Calculated properties

According to SevenNet-l3i5 (machine-learned potential), Ba2Sr2MoRuO8 (Amm2, no. 38) has a volume per atom of 15 A^3/atom.
At the vdW-DF-C09 level, PdAuIn8 (C222) shows a volume per atom of 24 A^3/atom.
At the GGA-PBEsol level, Al3Mn (Pm-3m, no. 221) (remark: without LO-TO splitting) shows a highest Γ-point phonon frequency of 384 cm-1.
At the GGA-PBEsol level, a freestanding sheet of SbP shows an ionization potential of 4.0 eV.
According to GGA-PBEsol, Ca2LaTaO6 (I4/m, no. 87) has an E_f of -3.1 eV atom⁻¹.
At the GGA-PBEsol level, LaLi2 (P6/mmm) (remark: without LO-TO splitting) shows a highest Γ-point phonon frequency of 288 cm-1.
According to GGA-PBEsol, Sb4Se3Te3 (C2/m, no. 12) has a shortest Se nearest-neighbour distance of 2.762 Å and a distance from selenium to the furthest atom in its first coordination sphere of 3.087 Å.
According to BLYP, a freestanding sheet of Si3H (in-plane strain: -2%, biaxial) has an E_strain of 9.091 meV atom⁻¹ and an average in-plane stress σ2D (+ tensile, − compressive) of -4.327 N/m.
According to LDA, MgCNi3 (Pm-3m, no. 221) has a bulk elastic modulus of 212 GPa. In experiments on it, the bulk modulus is 156.9 GPa (powder, synchrotron XRD in a diamond anvil cell to 32 GPa).
According to GGA-PBEsol, fluorite CaF2 ((001) in-plane biaxial strain of -3%, no out-of-plane cell relaxation) (remark: without LO-TO splitting) has a highest Γ-point phonon frequency of 364 cm-1. Measurements on unstrained CaF2 (fluorite, Fm-3m) find a highest zone-centre phonon of 320 cm⁻¹ (Raman spectroscopy).
According to GGA-PBE, Ti2Nb2Ni2C (I-4m2, no. 119) has a net spin moment of 0.0 Bohr magnetons per atom.
According to PET-OMat-S (machine-learned potential), NiCdIn8 (C222, no. 21) has an E_f of 0.0 eV atom⁻¹.
At the LAK level, TaMoS4 (R3m) shows a calculated energy gap of 0.0 eV.
At the WC level, Co3NiSi4 (R3, no. 146) shows a N(E) within ~0.2 eV of EF of 0.400 states/eV per atom.
According to GGA-PBEsol, In2GaN3 (Cm, no. 8) has an energy difference ΔE with respect to the Imm2 ordered configuration of 15.55 meV atom⁻¹.
According to HSE06@PBE, a freestanding sheet of WMoS4 (in-plane strain: +1.5%, biaxial) has a calculated energy gap of 2.0 eV.
According to LDA, HfZr3O8 (P-4m2, no. 115) has an a of 3.552 Å, a lattice constant c of 10.22 Å, a density of 7.472 g/cm^3 and a mean NN distance of 2.065 Å.
According to GGA-PBEsol, TiV2NbO8 (Immm, no. 71) has a net spin moment of 0.2 Bohr magnetons per atom.
At the PET-OMAD-S (machine-learned potential) level, W3VSi8 (P2/m) shows a volume per atom of 13 A^3/atom.
At the SevenNet-0 (machine-learned potential) level, SnSi5C4Ge2 (P3m1, no. 156) (remark: without LO-TO splitting) shows a highest Γ-point phonon frequency of 845 cm-1.
According to GGA-PBEsol, Hf3ZrTi2N6 (P-1, no. 2) ((001)-plane biaxial strain: +1.6%) (remark: doubtful: it relaxed to a cell whose proportions differ from the given one's by over 8%) has a N(E) within ~0.4 eV of EF of 0.368 states/eV per atom, an E_strain of 8.140 meV atom⁻¹ and an average of the two in-plane principal stresses (tension taken as positive) of 7.302 GPa.
According to GGA-PBE, Lu3CuS3Te2 (P-62m) has a volume per atom of 36 A^3/atom.
According to GFN1-xTB (tight binding), Ga2Al2NAs3 (Amm2, no. 38) has a volume per atom of 20 A^3/atom.
At the SCAN level, TaWCSi (C2/m, no. 12) ((001)-plane biaxial strain: -1.2%) shows a N(E) within ~0.2 eV of EF of 0.343 states/eV per atom, an E_strain of 6.263 meV atom⁻¹ and an average of the two in-plane principal stresses (tension taken as positive) of -6.564 GPa.
At the MACE-MPA-0 (machine-learned potential) level, LiCaMg2 (P4/mmm) (+3.6% biaxial strain in the (001) plane) (remark: without LO-TO splitting) shows a highest Γ-point phonon frequency of 277 cm-1.
At the GGA-PBEsol level, 3R-ScCuO2 (strained +2.25% in shear between [11-20] and [1-100]) shows a calculated energy gap of 2.1 eV. In the lab, unstrained ScCuO2 (3-layer polytype, R-3m) shows an optical gap of 3.88 eV (powder, UV-vis absorption spectra).
At the r²SCAN level, MgCd3Zn2O6 (P3m1, no. 156) shows an E_f of -1.6 eV atom⁻¹.
At the GGA-PBEsol level, WC-type TaC shows an E_f of -0.2 eV atom⁻¹. Experimentally, TaC (Fm-3m) has a formation enthalpy of -143.6 kJ/mol (298 K).
At the GGA-PBE level, HfTiO4 (Pmmm, no. 47) ((001)-plane biaxial strain: +2%) shows a calculated direct band gap of 1.802 eV.
According to PET-OMat-S (machine-learned potential), CuAuTe2 (R-3m) has a volume per atom of 23 A^3/atom.
At the r²SCAN level, B3N2P (Imm2) shows a calculated direct band gap of 1.034 eV.
At the GGA-PBE level, CrMoN2 (P63/mmc, no. 194) (remark: doubtful) shows a volume per atom of 9 A^3/atom.